* VWSi4 (space group Amm2): DFT-PBE DOS near E_F (about ±0.2 eV) 0.668 states/eV per atom, degree of spin polarisation around E_F -9.77 %, largest on-site spin moment 0.436 μ_B
* CrAgCs₂Cl₆ (space group P3̄m1), +1% uniaxial strain along [11-20]: DFT-PBE average transverse strain -0.184 %
* GaP, -1% biaxial strain in the (110) plane: PW91 directionally averaged hole effective mass (harmonic mean) 0.197 m_0, energy relative to the unstrained structure 2.401 meV per atom, direction-averaged in-plane stress σ_ip (positive for tension) -1.766 GPa; vs lab value: unstrained GaP (F-43m): hole mass = 0.5 m_e (mean value)
* HfSSe (space group C2/m), +2.25% shear strain between [010] and [001]: optB88-vdW lowest Γ-point phonon frequency excluding acoustic modes (imaginary reported as negative) 51.21 cm^-1
* Mg2SiO4 (space group Pbam): HSE06@PBE computed E_g 6.58 eV; vs lab value: Mg2SiO4 (forsterite, Pnma): band gap = 8.8 eV (298 K, approximate value)
* NaLiAs2Se4 (space group Cm), +1% uniaxial strain along [010]: DFT (LDA) directionally averaged hole effective mass (harmonic mean) 0.470 m_0
* In₈AgAu (space group C222): MACE-MPA-0 (machine-learned potential) (remark: without LO-TO splitting) highest-frequency Γ mode without LO–TO splitting 132 cm^-1
* tetragonal PbTiO3 (space group P4mm), +2% biaxial strain in the (110) plane, other dimensions held: MACE-MPA-0 (machine-learned potential) energy relative to the unstrained structure 6.407 meV per atom, direction-averaged in-plane stress σ_ip (positive for tension) 3.419 GPa
* anatase TiO₂ (space group I4₁/amd), at 9 GPa: WC computed E_g^dir 2.488 eV; vs lab value: TiO2 (anatase, I41/amd) at ambient pressure: smallest direct gap = 3.5 eV
* ScB₅N₆ (space group Amm2), on the lattice of AlB5N6: r2SCAN+rVV10 computed E_g^dir 1.478 eV
* Li2TaNbO6 (space group Fm-3m), at 10 GPa: DFT (LDA) computed E_g^dir 2.017 eV
* K5CuSb2 (space group R-3m): DFT (LDA) atomic volume 32.7 A^3/atom
* Ti₃C₂Si MAX phase: DFT-PBEsol a-axis lattice constant 3.042 Å, lattice parameter c 17.58 Å, mass density 4.615 g/cm³, mean distance to the closest neighbouring atom 2.190 Å; vs lab value: a = 3.074, c = 17.68 Å (diffraction), density = 4.52 g/cm³ (theoretical (X-ray) density)
* Al₂PAs (space group R3m), at 2 GPa: GW (G0W0@PBE) computed E_g 2.05 eV
* FeCu₂SiTe₄ (space group Fmm2), +1.6% biaxial strain in the (001) plane, other dimensions held: PBE+U net magnetic moment μ 0.00 μB/atom
* TaZrPb₂O₆ (space group P4/mmm): DFT-PBEsol enthalpy of formation -2.33 eV per atom
* Sn₄SiGe₃ (space group Pm): DFT-PBEsol a-axis lattice constant 6.092 Å, unit-cell parameter b 4.301 Å, lattice parameter c 8.582 Å, mass density 5.323 g/cm³, mean distance to the closest neighbouring atom 2.526 Å, conventional unit-cell parameter β 90.03 degrees
* ZrSi₅N₈ (space group Pm): DFT-PBE mass density 3.489 g/cm³, mean distance to the closest neighbouring atom 1.762 Å, a-axis lattice constant 7.831 Å, unit-cell parameter b 3.005 Å, lattice parameter c 7.881 Å, conventional unit-cell parameter β 118.1 degrees
* ZnCdSe₂ (space group R3m): PET-OMAD-S+D3(BJ) (machine-learned potential) atomic volume 24.4 A^3/atom
* Li2VSe2 (space group Fmm2), -1% biaxial strain in the (001) plane: PET-OMat-S (machine-learned potential) atomic volume 20.4 A^3/atom
* Nb₂ZrHfO₈ (space group Pm): SevenNet-l3i5 (machine-learned potential) (remark: doubtful: it relaxed to a cell whose proportions differ from the given one's by over 8%) atomic volume 11.8 A^3/atom
* Fe4Co3Pt (space group Cmmm), +2% uniaxial strain along [010]: WC net magnetic moment μ 2.12 μB/atom
* Fe₂TeSe (space group P4mm): rVV10 (remark: not the ground state) enthalpy of formation -0.05 eV per atom
* WZ AlAs: RPBE lowest Γ-point phonon frequency excluding acoustic modes (imaginary reported as negative) 72.92 cm^-1, orientationally averaged electronic relative permittivity ε_r,∞ 9.326; vs lab value: AlAs (F-43m): electronic permittivity = 8.16
* Al₃GaN₄ (space group Cm), -1% biaxial strain in the (001) plane: DFT-PBEsol directionally averaged hole effective mass (harmonic mean) 0.679 m_0, energy relative to the unstrained structure 2.684 meV per atom, direction-averaged in-plane stress σ_ip (positive for tension) -3.950 GPa
* SnSi₆Ge₇ (space group R3): GFN1-xTB (tight binding) bulk elastic modulus 76 GPa
* ZrHfCSe (space group R3m), +2.4% biaxial strain in the (0001) plane: DFT-PBEsol (remark: doubtful) mean magnitude of the group velocity on the Fermi surface 4.988 10⁵ m/s
* MnCdCl₄, two-dimensional (2D) nanosheet, +3.6% biaxial strain in its plane: DFT-r2SCAN electron affinity 3.91 eV
* FeSi-type RuSi (space group P213): DFT-PBEsol atomic volume 12.9 A^3/atom
* NaBaNbBiO6 (space group F-43m), at 12 GPa: DFT-r2SCAN a-axis lattice constant 8.174 Å, mass density 6.790 g/cm³, mean distance to the closest neighbouring atom 2.154 Å, minimum distance from Ba to its nearest neighbors 2.891 Å, longest Ba–neighbour distance in the first coordination sphere 2.891 Å, relative volume variation -6.885 %
* ZrOS (space group P2₁3), -0.75% uniaxial strain along [111]: DFT-PBE atomic volume 15.8 A^3/atom; vs lab value: unstrained ZrOS (P213): volume = 15.40 Å³/atom (diffraction)
* AlB₃P₄ (space group Imm2): GFN1-xTB (tight binding) (remark: doubtful: it relaxed to a cell whose proportions differ from the given one's by over 8%) lowest Γ-point phonon frequency excluding acoustic modes (imaginary reported as negative) -281.0 cm^-1